Computed values

In2GaBP4 in Amm2 | LDA (remark: doubtful: it includes the strain energy of another functional's geometry) | energy relative to the Pmm2 order: -19.17 meV/atom
Ba2TiRuO6 in P4/mmm | MACE-MPA-0 (machine-learned potential) | elastic constant C44: 89.84 GPa | Poisson's ratio (Hill average): 0.290 | longitudinal speed of sound in a polycrystal: 6.435 km/s | transverse speed of sound in a polycrystal: 3.501 km/s | elastic Debye temperature: 490.8 K
Pb3S2Se in C2/c | LDA | volume: 26 Å³/atom
Ta2ReS4Se2 in P3m1 | r2SCAN+D3(BJ) (remark: doubtful) | spin polarisation near the Fermi level: -7.84 %
LaPtSbO6 in P312 | GGA-PBEsol | theoretical band gap: 2.3 eV
Cu7W6 in R-3m | PET-OMat-S (machine-learned potential) | shear modulus (Hill average): 81.56 GPa | Young's modulus (Hill average): 218.7 GPa | elastic constant C11: 346.6 GPa | elastic constant C12: 195.6 GPa | elastic constant C13: 158.1 GPa | elastic constant C33: 346.6 GPa
Mg2P2O7 in P2_1/c | r²SCAN | volume: 10 Å³/atom [measured: Mg2P2O7 (C2/m): volume 10.69 Å³/atom (diffraction)]
ScMgS2 in R-3m | HSE | bulk modulus: 92 GPa
GaB3N2P2, two-dimensional (2D) nanosheet, +2% in-plane uniaxial strain perpendicular to the shortest lattice vector | WC (remark: doubtful) | ionization potential: 5.2 eV
AgHfSi2 in P4/nmm | SevenNet-l3i5 (machine-learned potential) | shear modulus (Hill average): 44.65 GPa | Young's modulus (Hill average): 119.3 GPa | elastic constant C11: 181.4 GPa | elastic constant C12: 142.3 GPa | elastic constant C13: 78.18 GPa | elastic constant C33: 158.0 GPa
C5H8Cl8V2O5 in P2_1/c, lattice fixed to that of C5H8Cl8Nb2O5 | rVV10 | theoretical smallest direct gap: 1.051 eV
Nb3CrN4 in R-3m | SevenNet-l3i5 (machine-learned potential) | volume: 10 Å³/atom
HgZn2Co3Zr3 in Amm2, -4.5% equibiaxial strain in (001) | GGA-PBEsol | magnetic moment: 0.0 μB/atom
CoMnV6 in Cmmm, at p = 10 GPa | r²SCAN | longest distance from V to its first shell of neighbours: 2.918 Å | change in volume: -4.049 %
LaAu in R-3m | GGA-PBEsol | formation energy: -0.6 eV/atom
ZnK2GeSe4 in P4/nbm | GGA-PBEsol | volume: 26 Å³/atom